Simulation summary

LuCo8O4(PO4)3F4 [P1] by r²SCAN+U -> mean atomic volume 12 Å³ per atom
HfIn [P4/mmm] by r²SCAN -> mean atomic volume 21 Å³ per atom
HfCuGe [I4/mmm] by GGA-PBEsol -> mean atomic volume 16 Å³ per atom
CaSi2O5 [P-1] by r²SCAN -> mean atomic volume 10 Å³ per atom [expt.: CaSi2O5 (C2/c): volume = 10.00 Å³/atom (diffraction)]
HfNbC [P4/nmm] by r²SCAN -> mean atomic volume 15 Å³ per atom
Zr3Al3C5 [P6_3/mmc] by DFT-LDA -> mean atomic volume 12 Å³ per atom
Ca3Ga2Si2 [Immm] by r²SCAN -> mean atomic volume 24 Å³ per atom
BaCaSi [Pnma] by r²SCAN -> mean atomic volume 33 Å³ per atom
Ta18PdGe11 [C2] by r²SCAN -> mean atomic volume 17 Å³ per atom
Ba3V2O8 [R-3m] by r²SCAN -> mean atomic volume 16 Å³ per atom [expt.: volume = 15.70 Å³/atom (diffraction)]
ScAgIn2 [P4/mmm] by GGA-PBEsol -> mean atomic volume 20 Å³ per atom
Cd24Be7PdSe32 [P-43m] by r²SCAN+rVV10 -> mean atomic volume 25 Å³ per atom